Computed values

r2SCAN predicts that GeNb3O3Br8F (P1) has a bulk modulus of 12 GPa. r2SCAN predicts that ordered NaInSb3.5As0.5 (P21/m) has a bulk modulus of 24 GPa. r²SCAN+rVV10 gives InGeSiP (Pmn21) a bulk modulus of 76 GPa. r2SCAN gives AgCdGaSiP2S2 (P-421m) a bulk modulus of 71 GPa. PBEsol predicts that Ca2BN2 (R-3m) has a bulk modulus of 35 GPa. r²SCAN+rVV10 gives KB3S5 (P1) a bulk modulus of 30 GPa. r²SCAN+rVV10 predicts that zinc-blende GeC (F-43m) has a bulk modulus of 193 GPa. r²SCAN+rVV10 predicts that GaSbSe (P-3m1) has a bulk modulus of 27 GPa. r²SCAN+rVV10 predicts that ordered Ga2Te1.5Se1.5 (P1) has a bulk modulus of 33 GPa. r²SCAN+rVV10 predicts that ordered Mg0.8Cd0.2Se (P3m1) has a bulk modulus of 51 GPa. r2SCAN gives monoclinic Cu6Sn5 a bulk modulus of 94 GPa. Experimentally, it has a bulk modulus of 84.4 GPa (ultrasonic pulse-echo). PBEsol predicts that ZnZr4N6 (C2/m) has a bulk modulus of 174 GPa. r2SCAN predicts that Li2AgTaTe4 (P-42m) has a bulk modulus of 14 GPa. r2SCAN gives Rb4CaO3 (Cc) a bulk modulus of 34 GPa. r2SCAN gives ordered Rb0.5K1.5MgSb (P4mm) a bulk modulus of 11 GPa. r2SCAN predicts that Li3Ag5Si4P8 (P1) has a bulk modulus of 76 GPa. r2SCAN predicts that ZnTcO3 (R3c) has a bulk modulus of 219 GPa. r²SCAN+rVV10 gives Lu2AsTe (P63/mmc) a bulk modulus of 82 GPa. r2SCAN gives Fe5IrB2 (Amm2) a bulk modulus of 217 GPa. r2SCAN gives NF3 (P63mc) a bulk modulus of 4 GPa. r²SCAN+rVV10 gives In2Te3S2 (C2/m) a bulk modulus of 21 GPa. r²SCAN+rVV10 predicts that Pd3AuBi8 (R-3) has a bulk modulus of 81 GPa. r2SCAN gives CsNaCaI3Br (Pnma) a bulk modulus of 12 GPa. r2SCAN gives WB2 (R-3m) a bulk modulus of 337 GPa. Measurements on WB2 (P63/mmc) find a bulk modulus of 349 GPa (powder, ultrasonic). r²SCAN+rVV10 gives HgIn6Te4 (P-1) a bulk modulus of 36 GPa. r2SCAN predicts that In5ON4 (P-3m1) has a bulk modulus of 128 GPa. r2SCAN predicts that Sr2Y2N3 (R-3m) has a bulk modulus of 63 GPa. r2SCAN gives CuBe2AlS4 (I-4) a bulk modulus of 94 GPa. r²SCAN+rVV10 predicts that Cd2GaSbS2 (Cmc21) has a bulk modulus of 58 GPa. r²SCAN+rVV10 gives AgAuInAlTe4 (I-4) a bulk modulus of 51 GPa. r²SCAN+rVV10 predicts that Ba6Pt2TlBi (Amm2) has a bulk modulus of 26 GPa. r2SCAN gives Ba2MgIrO6 (Fm-3m) a bulk modulus of 134 GPa.